Calculated properties

ordered Ge0.5Si2.5N4 (space group #216), +1.6% uniaxial strain along [111] by DFT (PBEsol) → calculated electronic band gap 3.24 eV
CsPbTlCl6 (space group #149), +1% biaxial strain in the (11-20) plane by hybrid DFT (HSE06) → calculated electronic band gap 3.00 eV
rock salt TiC (space group #225) by MS-PBEl → calculated electronic band gap 0.00 eV
Pd3MgIn2 (space group #164) by hybrid DFT (HSE06) → calculated electronic band gap 0.00 eV
SICl (space group #1), on the lattice of SeICl by evGW0@r²SCAN → calculated electronic band gap 3.37 eV
w-BN (space group #186) by hybrid DFT (HSE06) → calculated electronic band gap 6.52 eV [measured: BN (hexagonal, P63/mmc): band gap = 5.9 eV (direct)]
Rb2PbCd2Te4 (space group #12) by DFT (PBEsol) → calculated electronic band gap 1.12 eV
ordered In0.25Ga0.75As (space group #6) by hybrid DFT (HSE06) → calculated electronic band gap 0.76 eV [measured: In0.25Ga0.75As (alloy, F-43m): band gap = 1.18 eV (film, strained on GaAs, optical measurement)]
Sb2O3 (space group #2) by HSE06+D3(BJ) → calculated electronic band gap 4.12 eV [measured: Sb2O3 (senarmontite, Fd-3m): band gap = 4.2 eV]
MoCl6 (space group #162), at 0.5 GPa by PBE0 → calculated electronic band gap 2.62 eV
Ba2Ca2Ag4AsP3 (space group #8) by evGW0@r²SCAN → calculated electronic band gap 0.26 eV
ordered ZnSe0.5Te0.5 (space group #115), +1.5% uniaxial strain along [001], other dimensions held by HSE03 → calculated electronic band gap 1.70 eV [measured: unstrained ZnSe0.5Te0.5 (alloy, F-43m): band gap = 2.12 eV]
Ti3BC3 (space group #123), on the lattice of Sc3BC3 by MS-B86bl → calculated electronic band gap 0.00 eV
BiO2 (space group #15) by DD-RSH-CAM → calculated electronic band gap 2.87 eV [measured: optical gap = 2.0 eV (at an unstated temperature)]
half-Heusler TiIrAs (space group #216), +0.5% biaxial strain in the (001) plane by PBE0 → calculated electronic band gap 2.18 eV
TaW5Nb2 (space group #139), on the lattice of TaW5Mo2 by DFT (PBEsol) → calculated electronic band gap 0.00 eV